{"formula": "Al₂MgS₂Se₂", "sg": "R3̄m, No. 166", "xc": "r²SCAN+rVV10", "volume per atom [Å3/atom]": 22}
{"formula": "BrCa₂P", "sg": "R3̄m, No. 166", "xc": "DFT (r2SCAN)", "volume per atom [Å3/atom]": 27}
{"formula": "SrPtIr2O6", "sg": "C2/m", "xc": "DFT (r2SCAN)", "volume per atom [Å3/atom]": 14}
{"formula": "K3SrPd", "sg": "P-3m1", "xc": "r²SCAN+rVV10", "volume per atom [Å3/atom]": 56}
{"formula": "Al₃Ge₄La₂", "sg": "Cmce, No. 64", "xc": "DFT (r2SCAN)", "volume per atom [Å3/atom]": 21}
{"formula": "PbSnTe₄", "sg": "P3̄m1, No. 164", "xc": "r²SCAN+rVV10", "volume per atom [Å3/atom]": 33}
{"formula": "Na₂PbPoSe₄", "sg": "Cmmm, No. 65", "xc": "r²SCAN+rVV10", "volume per atom [Å3/atom]": 26}
{"formula": "CaN₆", "sg": "Ccce, No. 68", "xc": "DFT (r2SCAN)", "volume per atom [Å3/atom]": 13}
{"formula": "As₂O₆Sr", "sg": "P3̄1m, No. 162", "xc": "DFT (r2SCAN)", "volume per atom [Å3/atom]": 12}
{"formula": "NaPd₃SiSn", "sg": "Imm2, No. 44", "xc": "DFT (r2SCAN)", "volume per atom [Å3/atom]": 18}
{"formula": "GeHfTe", "sg": "P4/nmm, No. 129", "xc": "rev-vdW-DF2", "volume per atom [Å3/atom]": 21, "experiment": "volume = 21.22 Å³/atom (diffraction)"}
{"formula": "AuIn₂Na", "sg": "Cmcm, No. 63", "xc": "DFT (r2SCAN)", "volume per atom [Å3/atom]": 23}
{"formula": "GeI₄Li₂", "sg": "Cmcm, No. 63", "case": "treated as non-magnetic", "xc": "DFT (r2SCAN)", "volume per atom [Å3/atom]": 32}
{"formula": "PdTe₄Y₅", "sg": "I4/m, No. 87", "xc": "DFT (r2SCAN)", "volume per atom [Å3/atom]": 29}
{"formula": "CdS", "sg": "P3m1, No. 156", "xc": "optB86b-vdW", "volume per atom [Å3/atom]": 25, "experiment": "CdS (F-43m): volume = 24.81 Å³/atom (diffraction)"}
{"formula": "InPt₂S₃", "sg": "R3̄m, No. 166", "xc": "DFT (r2SCAN)", "volume per atom [Å3/atom]": 22}
{"formula": "FMoNaO₃", "sg": "Pc, No. 7", "xc": "hybrid DFT (HSE06)", "volume per atom [Å3/atom]": 13}
{"formula": "HgLiZn", "sg": "Pnma, No. 62", "xc": "DFT (r2SCAN)", "volume per atom [Å3/atom]": 17}
{"formula": "AgBiF₄", "sg": "R3̄m, No. 166", "xc": "DFT (r2SCAN)", "volume per atom [Å3/atom]": 16}
{"formula": "F₅IPb₂Sn", "sg": "Cm, No. 8", "xc": "r²SCAN+rVV10", "volume per atom [Å3/atom]": 19}
{"formula": "BClHf", "sg": "Cmcm, No. 63", "xc": "r²SCAN+rVV10", "volume per atom [Å3/atom]": 16}
{"formula": "AlC₂LiN₄", "sg": "C222, No. 21", "xc": "rev-vdW-DF2", "volume per atom [Å3/atom]": 13}
{"formula": "Cd₂Mg₂Sr", "sg": "I4/mmm, No. 139", "xc": "r²SCAN+rVV10", "volume per atom [Å3/atom]": 27}
{"formula": "TiGe2F6", "sg": "C2/m", "xc": "r²SCAN+D4", "volume per atom [Å3/atom]": 16}
{"formula": "LiN₄Zr₃", "sg": "Pm3̄m, No. 221", "xc": "DFT (r2SCAN)", "volume per atom [Å3/atom]": 11}
{"formula": "O₅PTa", "sg": "P2₁/c, No. 14", "xc": "DFT (r2SCAN)", "volume per atom [Å3/atom]": 13, "experiment": "volume = 14.08 Å³/atom (diffraction)"}
{"formula": "AuGa₈Rb₃", "sg": "I4̄m2, No. 119", "xc": "DFT (r2SCAN)", "volume per atom [Å3/atom]": 25}
{"formula": "GaZr₃", "sg": "I4̄2m, No. 121", "xc": "DFT (r2SCAN)", "volume per atom [Å3/atom]": 21}
{"formula": "MoNbS₈W₂", "sg": "Pmm2, No. 25", "xc": "vdW-DF3-opt2", "volume per atom [Å3/atom]": 18}
{"formula": "AgCuSe₄W", "sg": "I222, No. 23", "xc": "r²SCAN+D4", "volume per atom [Å3/atom]": 25}
{"formula": "NbOCl₃·H₂O", "sg": "P2₁/m, No. 11", "xc": "PBE0", "volume per atom [Å3/atom]": 21}
{"formula": "La4AsO4I", "sg": "Cmmm", "xc": "r²SCAN+rVV10", "volume per atom [Å3/atom]": 22}